Relaxed structures from a DFT study of Be on Hf's site in HfO2 (Pca21)

They can include metastable forms and reference structures, such as a clean host or a free molecule. Learned potentials proposed many of the starting structures, and made any amorphous part.

A periodic cell (BeHf31O64, charge -2), relaxed in r2SCAN with forces of up to 0.22 eV/Å left:
96
Lattice="10.4923 0 0 5.2462 -10.0601 0 5.2462 0 -10.1175" pbc="T T T"
Hf 15.924 -3.868 -10.1
Hf 10.648 -3.823 -10.091
Be 9.906 -8.236 -9.306
O 14.514 -9.878 -8.884
O 19.758 -9.744 -8.914
O 11.88 -0.204 -8.884
O 17.169 -5.257 -8.822
O 11.927 -5.198 -8.819
O 9.291 -4.859 -8.83
O 14.548 -4.826 -8.817
O 6.714 -0.303 -8.767
O 8.672 -7.301 -8.387
O 11.141 -7.868 -8.276
O 16.454 -7.888 -8.312
O 13.811 -7.227 -8.34
O 5.948 -2.877 -8.292
O 11.228 -2.852 -8.3
O 8.613 -2.224 -8.316
O 13.842 -2.123 -8.306
Hf 5.108 -1.109 -7.66
Hf 12.874 -8.906 -7.636
Hf 18.162 -8.939 -7.608
Hf 15.555 -6.215 -7.574
Hf 7.686 -3.854 -7.573
Hf 12.979 -3.827 -7.568
Hf 10.289 -1.179 -7.618
Hf 10.367 -6.139 -7.534
O 9.08 -9.875 -6.354
O 14.3 -9.892 -6.374
O 11.702 -0.202 -6.378
O 6.425 -5.222 -6.299
O 11.703 -5.182 -6.289
O 9.06 -4.852 -6.308
O 14.306 -4.859 -6.287
O 6.425 -0.167 -6.301
O 7.171 -7.883 -5.836
O 12.416 -7.876 -5.773
O 9.799 -7.192 -5.792
O 15.025 -7.227 -5.801
O 7.173 -2.862 -5.776
O 12.423 -2.849 -5.769
O 4.559 -2.193 -5.805
O 9.805 -2.175 -5.795
Hf 15.916 -8.918 -5.101
Hf 8.052 -1.18 -5.056
Hf 13.325 -1.178 -5.067
Hf 10.66 -8.868 -5.048
Hf 8.043 -6.228 -5.03
Hf 13.327 -6.226 -4.996
Hf 5.413 -3.867 -5.018
Hf 10.676 -3.825 -5.004
O 14.547 -9.875 -3.853
O 11.902 -0.186 -3.879
O 9.306 -9.912 -3.816
O 6.726 -5.218 -3.756
O 11.95 -5.217 -3.772
O 9.325 -4.866 -3.783
O 6.678 -0.2 -3.794
O 14.602 -4.909 -3.739
O 5.956 -7.893 -3.348
O 11.216 -7.887 -3.261
O 8.636 -7.262 -3.32
O 5.97 -2.843 -3.252
O 3.349 -2.211 -3.277
O 8.613 -2.22 -3.309
O 13.85 -7.228 -3.191
O 11.22 -2.865 -3.216
Hf 7.645 -8.905 -2.495
Hf 12.958 -8.924 -2.521
Hf 10.32 -6.228 -2.521
Hf 12.972 -3.87 -2.496
Hf 7.708 -3.842 -2.515
Hf 5.079 -1.169 -2.529
Hf 10.355 -1.127 -2.484
Hf 5.134 -6.354 -2.351
O 14.204 -10.053 -1.41
O 1.385 -0.362 -1.383
O 9.112 -9.823 -1.273
O 11.697 -5.239 -1.257
O 9.058 -4.856 -1.26
O 6.41 -0.178 -1.271
O 6.415 -5.138 -1.227
O 3.826 -4.887 -1.236
O 7.197 -7.692 -0.972
O 12.408 -7.907 -0.725
O 9.82 -7.174 -0.701
O 1.955 -2.933 -0.662
O 7.159 -2.817 -0.723
O 4.519 -2.176 -0.746
O 9.81 -2.211 -0.706
O 4.525 -7.273 -0.561
Hf 10.646 -8.887 -0.021
Hf 8.011 -6.219 -0.005
Hf 13.279 -6.212 -0.012
Hf 2.735 -1.13 -0.031
Hf 8.068 -1.143 -0.019
